- rock-salt barium selenide [No. 225]: PET-OMAD-S (machine-learned potential) volume 35.3 Å³ per atom [observed: volume = 35.94 Å³/atom (diffraction)]
- Pb4MnS2Te3 [C2/m]: GGA-PBEsol volume 28.3 Å³ per atom
- zinc-blende SiGe [No. 216], ε_[111] = -1%, uniaxial: GGA-PBEsol volume 21.3 Å³ per atom
- KH₂PO₃Te [No. 8]: r²SCAN volume 16.5 Å³ per atom
- W₂Mo₂S₃Se₅ [No. 156], biaxially strained by -1% in the (0001) plane: GFN1-xTB (tight binding) volume 18.2 Å³ per atom
- LiZn [No. 221]: PET-OMat-S (machine-learned potential) volume 14.7 Å³ per atom [observed: LiZn (Fd-3m): volume = 15.14 Å³/atom (diffraction)]
- TaMoPt₂Se₈ [No. 187], ε_[1-100] = -0.8%, uniaxial: r²SCAN+rVV10 volume 21.5 Å³ per atom
- Bi₂RuFeO₆ [No. 146]: GGA-PBEsol volume 12.1 Å³ per atom